Simulation summary

| Crystal | Space group | System | measured | Theory | Result |
|---|---|---|---|---|---|
| rock-salt SnTe | Fm-3m, #225 | - | bulk modulus = 44.7 GPa (cubic, single crystal, 150 K, from single-crystal elastic constants) | DFT (PBE) | B0 40 GPa |
| InNbSr2O6 | Fm-3m, #225 | at 4.5 GPa | InNbSr2O6 (P21/c) at ambient pressure: volume = 13.36 Å³/atom (diffraction) | PET-OMat-S+D3(BJ) (machine-learned potential) | volume 13.6 Å3/atom |